fluorite-type AuIn2: calculated and measured properties

Superconducting temperature
- calculated, PBEsol with spin–orbit coupling: 0.12 K
- calculated, r2SCAN, by McMillan's formula: 0.2 K
- calculated, r2SCAN, by Allen and Dynes formula: 0.21 K
- calculated, r2SCAN: 0.16 K
- calculated, PBEsol with spin–orbit coupling, by McMillan's formula: 0.14 K
- calculated, PBEsol with spin–orbit coupling, by Allen and Dynes formula: 0.14 K
- experiment: 0.2089 K
- experiment: 0.20448 K (R-SQUID noise thermometer)
- experiment: 0.2065 K
- experiment: 0.2 K (approximate value)

Volume
- calculated, CHGNet 0.3.0 (machine-learned potential): 24.97 Å³/atom
- calculated, r2SCAN, at 300 K with vibrations: 24.05 Å³/atom
- calculated, LDA: 22.52 Å³/atom
- calculated, RPBE: 25.97 Å³/atom
- calculated, r2SCAN+D4: 23.34 Å³/atom
- calculated, HSE06: 23.78 Å³/atom
- calculated, PBE: 24.94 Å³/atom
- calculated, r2SCAN+D3(BJ): 23.23 Å³/atom
- calculated, rev-vdW-DF2: 24.33 Å³/atom
- calculated, TM: 23.1 Å³/atom
- calculated, PBEsol: 23.27 Å³/atom
- calculated, MACE-MPA-0 (machine-learned potential): 25.01 Å³/atom
- calculated, PBE0: 23.65 Å³/atom
- calculated, AM05: 23.31 Å³/atom
- experiment: 22.91 Å³/atom (diffraction)

Band gap
- calculated, r2SCAN: 0.00 eV
- calculated, LDA: 0.00 eV
- calculated, revPBE: 0.00 eV
- calculated, MGGAC: 0.00 eV
- calculated, HSE06: 0.00 eV
- calculated, r2SCAN+D4: 0.00 eV
- calculated, revPBE+D3(BJ): 0.00 eV
- calculated, PBE: 0.00 eV
- calculated, HSE12: 0.00 eV
- calculated, SOGGA11: 0.00 eV
- calculated, PBE+SOC: 0.00 eV
- calculated, PBEsol: 0.00 eV
- calculated, OFR2: 0.00 eV
- calculated, HISS+SOC: 0.00 eV
- experiment: 0 eV (a metal, no gap)